First-principles data

Compound; Space group; Case; Theory; Atomic volume [A^3/atom]; experiment
TiSeS; P-4m2; -; rev-vdW-DF2; 25.7; -
La2Te2S; R-3m; -1.5% biaxial strain in the (0001) plane; rev-vdW-DF2; 34.2; -
double perovskite La2ZnIrO6; -; at 2.5 GPa; PBEsol; 12.3; -
Pt5ZnP; P4/mmm; at 2.5 GPa; OFR2; 14.7; -
VPtAl; P63/mmc; -; MACE-MPA-0 (machine-learned potential); 14.5; -
Zn4Se3; R-3m; -; rev-vdW-DF2; 19.6; -
GaIn3AlN5; R3m; -0.75% uniaxial strain along [11-20]; PBEsol; 13.6; -
NbNi3; R-3m; -; PBEsol; 11.9; NbNi3 (Pmmn): volume 12.32 Å³/atom (diffraction)